Ti2TaMo5 (P42/mmc) | MACE-MPA-0 (machine-learned potential) | transverse wave speed cT in a polycrystalline solid 2.493 km s⁻¹ | θD from the mean sound velocity 331.2 K
C10H8Br2F2Sb2Pt (P-1) | r2SCAN+D3(BJ) | density 3.766 g/cm^3 | mean NN distance 1.358 angstrom | lattice constant a 3.945 angstrom | lattice parameter b 8.773 angstrom | cell length c 9.813 angstrom | average F-site bond length (first coordination sphere) 1.991 angstrom
Hf2C (P-3m1) | WC | density of states within about 0.2 eV of the Fermi energy 0.677 states/eV per atom | average Fermi velocity 3.305 10⁵ m/s
AlNiPt2Co2 (C2/m) | EAM (force field) | B0 183 GPa
InSeBr (P3m1) | HSEsol | calculated bandgap energy 2.4 eV
Pd9AgBi2 (P4/mmm) | PBEsol | lowest optical phonon frequency at Γ (imaginary shown as negative) 53.88 cm⁻¹
Al2CdGeO6 (P-3m1) | PBEsol+D3 (remark: doubtful: it includes the strain energy of another functional's geometry) | E_form -2.1 eV atom⁻¹
SnAg2Se3 (Cmc21) | r2SCAN (remark: doubtful: it includes the strain energy of another functional's geometry) | E_form -0.3 eV atom⁻¹
Co3CePu4 (I4/mcm) | AM05 (remark: doubtful) | density of states within about 0.4 eV of the Fermi energy 3.024 states/eV per atom | spin polarization near the Fermi level 63.05 % | largest single-site spin moment (m_max) 4.925 μB
In4SrBaO8 (P-31m) | PBEsol (remark: without LO-TO splitting) | maximum zone-center phonon frequency (no LO-TO splitting) 772 cm⁻¹
Cr4W4Ta (I4/mmm), external pressure of 6 GPa | HSE06 | density of states within about 0.2 eV of the Fermi energy 0.378 states/eV per atom
4H-Ge | HSEsol | calculated bandgap energy 0.6 eV
MgZn3Se3Te (R3m) | PBEsol | reciprocal of the direction-averaged inverse hole effective mass 0.255 m_e
GaCuTe2 (I4/mcm) | PBEsol | density of states within about 0.2 eV of the Fermi energy 0.390 states/eV per atom
Au5AsS4 (P-1) | PET-OMat-S (machine-learned potential) (remark: doubtful: it relaxed to a cell whose proportions differ from the given one's by over 8%) | atomic volume 21 Å³ per atom
Ruddlesden-Popper Ti2Ca3O7, external pressure of 5 GPa | r2SCAN | lattice constant a 19.31 angstrom | lattice parameter b 5.364 angstrom | cell length c 5.393 angstrom | density 3.900 g/cm^3 | mean NN distance 2.019 angstrom | minimum distance from O to its nearest neighbors 1.920 angstrom; vs expt.: Ti2Ca3O7 (Cmc21): a = 19.507 Å (295 K, powder XRD, on the paper's own axes); Ti2Ca3O7 (Cmc21) at ambient pressure: density 3.75 g/cm³ (annealed at 1200 C)
Au2CaGeS2Se2 (C2), biaxial ε∥ = +2.4%, (100) plane | HSE06+D3 | lattice constant a 10.61 angstrom | lattice parameter b 7.254 angstrom | cell length c 6.598 angstrom | density 5.936 g/cm^3 | mean NN distance 2.383 angstrom | minimum distance from Au to its nearest neighbors 2.325 angstrom
Ni12Pt3Mn (P4/mmm) | r2SCAN+rVV10 | magnetic moment per atom 0.9 μ_B/atom
Sb4S3Se2Te (P3m1) | rev-vdW-DF2 | atomic volume 27 Å³ per atom
Cu2Co (P-3m1), biaxial ε∥ = -3%, (0001) plane | PBEsol+SOC | density of states within about 0.2 eV of the Fermi energy 0.753 states/eV per atom | largest single-site spin moment (m_max) 1.406 μB | maximum absolute site-resolved orbital moment m_orb 0.052 μB
β-MoGe2, biaxial ε∥ = -2.4%, (100) plane | PBEsol | density of states within about 0.2 eV of the Fermi energy 0.208 states/eV per atom | average Fermi velocity 4.014 10⁵ m/s | strain energy per atom 22.22 meV per atom | half-trace of the in-plane stress tensor (compression negative) -10.22 GPa
In3B2PAs4 (Imm2) | LDA | density of states within about 0.2 eV of the Fermi energy 0.049 states/eV per atom
CsSbN2 (Fd-3m), external pressure of 1 GPa | evGW0@r2SCAN | calculated bandgap energy 1.9 eV
Zn2Fe5Cr (I4/mmm) | PBEsol (remark: doubtful) | lowest optical phonon frequency at Γ (imaginary shown as negative) 151.5 cm⁻¹